r²SCAN gives Mg5FeRh6 (space group Immm) a largest on-site spin moment (sphere-integrated) of 3.45 μB.

r²SCAN+U predicts that Co1 Lu1 O3 Rb1 (space group Cmcm) has a largest on-site spin moment (sphere-integrated) of 2.38 μB.

r²SCAN+U gives Hg2 I6 Tl1 U1 (space group R-3) a largest on-site spin moment (sphere-integrated) of 1.59 μB.

r²SCAN gives Co1 Pd1 Ta1 (space group Cmcm) a largest on-site spin moment (sphere-integrated) of 1.32 μB.

r²SCAN+U gives hexagonal cobalt monoxide a largest on-site spin moment (sphere-integrated) of 2.46 μB and a relative energy of the lowest-lying non-altermagnetic spin structure (lowest altermagnet taken as zero) of -34 meV per magnetic atom. In the lab, CoO (NaCl type, Fm-3m) shows an ordered moment of 3.8 μB (for Co, extrapolated to 0 K).

r²SCAN gives Al5 Nb1 Sc6 (space group Immm) a largest on-site spin moment (sphere-integrated) of 0.77 μB.

r²SCAN+rVV10 gives La3 Pa1 Rb3 Se8 (space group R-3m) a largest on-site spin moment (sphere-integrated) of 0.97 μB.

r²SCAN predicts that Co4 Ir3 Rh1 (space group C2/m) has a largest on-site spin moment (sphere-integrated) of 2.04 μB.

r²SCAN+U gives B2 Mn1 O6 Ti1 (space group R-3) a largest on-site spin moment (sphere-integrated) of 4.31 μB.

r²SCAN+U gives FeAuO4 (space group I41md) a largest on-site spin moment (sphere-integrated) of 3.87 μB, an average spin splitting in the highest 1 eV of occupied states of 0.073 eV, an average spin splitting within 1 eV above the conduction band minimum of 0.10 eV and a relative energy of the lowest-lying non-altermagnetic spin structure (lowest altermagnet taken as zero) of 40 meV per magnetic atom.

r²SCAN gives Ga7 Mg3 Mn2 (space group C2/c) a largest on-site spin moment (sphere-integrated) of 2.92 μB and a relative energy of the lowest-lying non-altermagnetic spin structure (lowest altermagnet taken as zero) of -3.3 meV per magnetic atom.

r²SCAN+rVV10 predicts that La2 Na3 Np1 S6 (space group C2/m) has a largest on-site spin moment (sphere-integrated) of 3.62 μB.

r²SCAN predicts that Cr1 Ti1 (space group P21/m) has a largest on-site spin moment (sphere-integrated) of 2.48 μB.

r²SCAN predicts that Co4 Mg9 Y11 (space group Cmmm) has a largest on-site spin moment (sphere-integrated) of 1.51 μB and a relative energy of the lowest-lying non-altermagnetic spin structure (lowest altermagnet taken as zero) of -117 meV per magnetic atom.

r²SCAN+U predicts that manganese tantalate (MnTa2O6) (space group P2/c) has a largest on-site spin moment (sphere-integrated) of 4.18 μB and a relative energy of the lowest-lying non-altermagnetic spin structure (lowest altermagnet taken as zero) of -1.2 meV per magnetic atom.

r²SCAN+U gives Mn2 Nb1 O12 V3 (space group P1) a largest on-site spin moment (sphere-integrated) of 4.13 μB.

r²SCAN+U+rVV10 predicts that Cl5 Mn2 Rb1 (space group Cmcm) has a largest on-site spin moment (sphere-integrated) of 4.45 μB and a relative energy of the lowest-lying non-altermagnetic spin structure (lowest altermagnet taken as zero) of -9.3 meV per magnetic atom.

r²SCAN gives MnAuZn4 (space group P6/mmm) a largest on-site spin moment (sphere-integrated) of 3.88 μB.

r²SCAN+U gives Ga4 La1 Mn3 O12 (space group Im-3) a largest on-site spin moment (sphere-integrated) of 3.37 μB.

r²SCAN gives Ca1 In4 Mn1 S8 (space group R3m) a largest on-site spin moment (sphere-integrated) of 4.34 μB.

r²SCAN predicts that Al1 Sn1 V4 (space group Cmmm) has a largest on-site spin moment (sphere-integrated) of 1.40 μB.

r²SCAN+rVV10 predicts that Cu1 In1 Mn1 Te3 (space group Cm) has a largest on-site spin moment (sphere-integrated) of 4.31 μB.

r²SCAN gives Ca2Ru2O7 (space group Ima2) a largest on-site spin moment (sphere-integrated) of 1.49 μB and a relative energy of the lowest-lying non-altermagnetic spin structure (lowest altermagnet taken as zero) of -4.8 meV per magnetic atom.

r²SCAN+rVV10 gives trigonal iron thiogallate a largest on-site spin moment (sphere-integrated) of 3.43 μB.

r²SCAN gives troilite (ferrous sulfide) (space group P-62c) a largest on-site spin moment (sphere-integrated) of 3.18 μB, an average spin splitting in the highest 1 eV of occupied states of 0.030 eV, an average spin splitting within 1 eV above the conduction band minimum of 0.011 eV and a relative energy of the lowest-lying non-altermagnetic spin structure (lowest altermagnet taken as zero) of 58 meV per magnetic atom. In experiments on FeS (P-62c), the ordered moment is 3.21 μB (for Fe).

r²SCAN+rVV10 predicts that HgRuCl6 (space group C2/m) has a largest on-site spin moment (sphere-integrated) of 1.25 μB.

r²SCAN+rVV10 predicts that Rb2YUTe4 (space group P2/m) has a largest on-site spin moment (sphere-integrated) of 2.82 μB.

r²SCAN+U gives Ge1 La2 Ni1 O6 (space group P21/c) a largest on-site spin moment (sphere-integrated) of 1.70 μB and a relative energy of the lowest-lying non-altermagnetic spin structure (lowest altermagnet taken as zero) of -1.2 meV per magnetic atom.

r²SCAN gives Au1 Pd1 V1 (space group I4mm) a largest on-site spin moment (sphere-integrated) of 1.79 μB.

r²SCAN gives AlAm2TaO6 (space group I4/m) a largest on-site spin moment (sphere-integrated) of 6.24 μB.

r²SCAN predicts that Al2 La3 Si2 (space group Immm) has a largest on-site spin moment (sphere-integrated) of 0.19 μB.

r²SCAN gives Ge2 Mn1 Rh4 (space group R-3m) a largest on-site spin moment (sphere-integrated) of 3.74 μB.